Simulation summary

r2SCAN+rVV10 predicts that Ti₂ClF₅ (#38) has an average volume per atom of 17.5 Å^3/atom.

r2SCAN+rVV10 gives KLaTe4 (P4/nbm) an average volume per atom of 35.6 Å^3/atom.

r2SCAN predicts that IrBaGe₃ (#107) has an average volume per atom of 21.3 Å^3/atom.

r2SCAN gives TaTlS₃ (#186) an average volume per atom of 25.4 Å^3/atom. Experiment gives TaTlS3 (Pnma) a volume of 22.97 Å³/atom (diffraction).

r2SCAN+U gives FeCuRbF₇ (#4) an average volume per atom of 13.9 Å^3/atom.

r2SCAN gives KAc(SO4)2 (P-42m) an average volume per atom of 15.2 Å^3/atom.

r2SCAN gives In₂CaP₂ (#166) an average volume per atom of 24.9 Å^3/atom. As measured, In2CaP2 (P63/mmc) has a volume of 24.39 Å³/atom (90 K, diffraction).

r2SCAN predicts that CaLaCo2O6 (P21) has an average volume per atom of 10.6 Å^3/atom.